compound	symmetry	system	measured	functional	calculated largest E_g near the Fermi energy [eV]	calculated electronic gap between occupied and empty levels [eV]
ullmannite-type BiIrTe	-	neutral Te vacancy defect (Vac_Te), 48 atoms/cell	-	r2SCANh	0.594	0.594
monoclinic Zn3NaKO4	#8	neutral Na antisite on the Zn site (Na_Zn) (site 2 of 3), 27 atoms/cell	-	HLE17	2.679	0.110
chalcopyrite InCuTe2	-	-	band gap = 1.06 eV	HSE06	1.081	1.081
tetragonal HfSrO3	#140	-	HfSrO3 (cubic perovskite, Pm-3m): band gap = 6.1 eV	HSEsol	5.695	5.695